Computed values

gallium(III) antimonide (GaSb), +2.25% [110]/[001] shear strain; AM05; energy relative to the unstrained structure: 1.713 meV atom⁻¹; tangential stress: 0.869 GPa
Sc2Co5IrB4 [Cmmm, No. 65]; DFT (r2SCAN) (remark: doubtful: the cell and its end members may not have kept one structure); alloy formation enthalpy from the P6/mmm parent compounds ScIr3B2 and ScCo3B2: -2.647 meV atom⁻¹
Au2As [Fm-3m, No. 225]; hybrid DFT (HSE06); minimum optical phonon frequency ω_min at the Γ point (imaginary modes negative): 70.38 cm⁻¹
GaAl3N4 [P3m1, No. 156], +0.75% [0001] uniaxial strain; hybrid DFT (HSE06); theoretical direct gap Eg,dir: 4.642 eV [expt.: Al0.75Ga0.25N (alloy, wurtzite, P63mc): band gap = 5.25 eV (film, 300 K, deep-UV photoluminescence)]
MoNiCuAl [F-43m, No. 216], at the lattice parameters of TiNiCuAl; DFT (r2SCAN); density of states within about 0.2 eV of the Fermi energy: 0.646 states/eV per atom; average electron speed at the Fermi level: 2.422 10⁵ m/s; spin polarisation near the Fermi level: 50.81 %; maximum local spin moment: 1.111 Bohr magnetons
CaMg2Cu3 [P4/mmm]; PET-OMat-S (machine-learned potential); C44: 30.44 GPa; ν (Hill average): 0.310
Sr2SbBr [P4/mmm, No. 123]; SOGGA; C44: 12.25 GPa; ν (Hill average): 0.246; longitudinal wave velocity of the polycrystalline aggregate: 3.526 km s⁻¹; S-wave velocity of the polycrystalline material: 2.047 km s⁻¹; Debye temperature from elastic wave velocities: 208.4 K
RbAgS [P63/mmc, No. 194]; hybrid DFT (HSE06); lattice parameter a: 4.398 Å; length of lattice vector c: 9.845 Å; density: 4.538 g/cc; average nearest-neighbor distance: 2.872 Å
orthorhombic tridymite (silicon(IV) oxide) [C2221, No. 20], at a pressure of 3 GPa; Vashishta (force field); volume per atom: 13 Å³/atom [expt.: SiO2 (C2221) at ambient pressure: volume = 15.08 Å³/atom (diffraction)]
In2SeS [P2/m]; DFT (LDA) (remark: doubtful: it relaxed to a cell whose proportions differ from the given one's by over 8%); me*: 0.26 m_e
Ti2NbCu [Fm-3m], on the lattice of Ti2NbPd; hybrid DFT (HSE06); theoretical band gap: 0.0 eV
Cs3SeO4H [P-43m, No. 215], at the lattice parameters of Cs3SO4H; hybrid DFT (HSE06) (remark: without LO-TO splitting); highest phonon wavenumber at q = 0 (without LO–TO splitting): 882 cm⁻¹